DFT results

Q: What does DFT (r2SCAN) give for Pd_Si in cubic trichromium silicide (space group Pm-3n) (1 in every 8 substituted)?
A: The density of states N(E) averaged over approximately EF ± 0.4 eV is 0.676 states/eV per atom.

Task: estimate the PET-MAD-S 1.6 (machine-learned potential) result for BaSrAg6In (space group P3m1).
Answer: polycrystalline transverse sound velocity 1.268 km/s and θD^el 147.7 K

Q: What does DFT (r2SCAN) give for monoclinic Pb₄SnS₄Se (010) (space group Cm) (8.4 Å thick layer)?
A: The IP is 4.6 eV.

Q: What does PET-OMat-S (machine-learned potential) give for rhombohedral Y₄TeSe₂ (space group R-3m)?
A: The ΔEf is -1.4 eV per atom.

Q: What does HISS give for the (101) surface of Sc3Pt2In (space group P4/mmm) (9.4 Å film)?
A: The WF is 3.8 eV.

Task: estimate the vdW-DF-C09 result for tetragonal CaHfIr (100) (space group P4/nmm) (4.5 Å thick layer) (remark: doubtful: it includes the strain energy of another functional's geometry).
Answer: surface energy per unit area 1.4 J m-2

Q: What does hybrid DFT (HSE06) give for neutral Niᵢ in rhombohedral NiCdF₆ (space group R-3) (32-site supercell)?
A: The theoretical ε(lowest unoccupied) − ε(highest occupied) is 0.480 eV, the total spin magnetic moment of the cell is 4 μB and the maximum local spin moment is 1.752 μB.

Task: estimate the DFT (LDA) result for the (110) surface of Sc2SbTe (space group P4/mmm) (11.6 Å film) (remark: doubtful: it includes the strain energy of another functional's geometry).
Answer: surface energy per unit area 0.6 J m-2

Q: What does WC give for orthorhombic La₂Au (001) (space group Pnma) (18.8 Å thick layer) (remark: doubtful: it includes the strain energy of another functional's geometry)?
A: The surface energy per unit area is 1.1 J m-2.

Task: estimate the DFT (PBEsol) result for neutral Hᵢ in tetragonal ReSSe (space group I-4m2) (24-site supercell).
Answer: theoretical widest DOS gap near the Fermi level EF 0.284 eV and theoretical ε(lowest unoccupied) − ε(highest occupied) 0.000 eV
In the lab, undoped ReSSe (alloy, P-1) shows an optical gap of 1.39 eV (exciton peak in optical absorption).

Q: What does DFT (r2SCAN) give for cubic ScIrCoSn (110) (space group F-43m) (8.9 Å thick layer)?
A: The density of states N(E) averaged over approximately EF ± 0.2 eV is 0.351 states/eV per atom, the degree of spin polarisation around EF is 17.44 % and the maximum local spin moment is 1.499 μB.

Task: estimate the DFT (LDA) result for a neutral Al-on-In antisite (site 1 of 2) in In3AlAs4 (space group R-3m) (32-atom cell).
Answer: density of states N(E) averaged over approximately EF ± 0.4 eV 0.479 states/eV per atom

Task: estimate the optB88-vdW result for neutral V_O in rhombohedral Ca₂BiTaO₆ (space group R-3) (30-atom cell, chemical potentials of the pure elements) (remark: doubtful: it includes the strain energy of another functional's geometry).
Answer: formation enthalpy 4.7 eV

Q: What does BEEF-vdW give for orthorhombic CrCoB (space group Fmmm)?
A: The density of states N(E) averaged over approximately EF ± 0.4 eV is 0.924 states/eV per atom, the degree of spin polarisation around EF is -7.41 % and the maximum local spin moment is 0.747 μB.

Task: estimate the DFT (r2SCAN) result for Pd substituting for Ni in TaNi (space group P63/mmc) (1 in 18).
Answer: density of states N(E) averaged over approximately EF ± 0.4 eV 1.034 states/eV per atom

Q: What does HISS give for In_Y in tetragonal yttrium disilicide (1 in every 10 substituted)?
A: The density of states N(E) averaged over approximately EF ± 0.4 eV is 0.334 states/eV per atom.

Task: estimate the DFT (r2SCAN) result for cubic MgPtAgGa (space group F-43m).
Answer: ΔEf -0.5 eV per atom

Task: estimate the optB88-vdW result for neutral V_Rh (4-fold site) in hexagonal ScRh₆As₄ (space group P-6m2) (33-atom cell, chemical potentials of the pure elements) (remark: doubtful: it includes the strain energy of another functional's geometry).
Answer: formation enthalpy 0.3 eV

Q: What does hybrid DFT (HSE06) give for As_Si in cubic barium silicide (space group P4₃32) (1 in every 16 substituted) (remark: doubtful)?
A: The total spin magnetic moment of the cell is 0.500 μB and the maximum local spin moment is 0.028 μB.

Task: estimate the SCAN+rVV10 result for Cl substituting for C in TaMo3C2N2 (space group P-6m2) (1 in 8).
Answer: density of states N(E) averaged over approximately EF ± 0.4 eV 0.272 states/eV per atom

Q: What does DFT (PBEsol) give for Cd_Al in cubic CaMgAl₄ (space group F-43m) (3.12% Cd doping)?
A: The density of states N(E) averaged over approximately EF ± 0.4 eV is 0.521 states/eV per atom.

Q: What does DFT (r2SCAN) give for Zn_Ru in cubic NbRu₂Al (space group Fm-3m) (1 in every 16 substituted)?
A: The substitutional energy is 1.8 eV.

Task: estimate the MACE-MPA-0 (machine-learned potential) result for In4GaAs5 (space group I-4m2).
Answer: G_Hill 22.08 GPa, VRH Young's modulus 58.24 GPa, c11 89.52 GPa, c12 25.20 GPa, c13 45.78 GPa and c33 69.97 GPa

Task: estimate the hybrid DFT (HSE06) result for Cl substituting for F (4-fold site) in Rb2NaNbOF5 (space group I4mm) (1 in 20) (remark: doubtful: the average over energy may be far from the value at the Fermi level itself, and can even change the other way).
Answer: density of states N(E) averaged over approximately EF ± 0.4 eV 0.277 states/eV per atom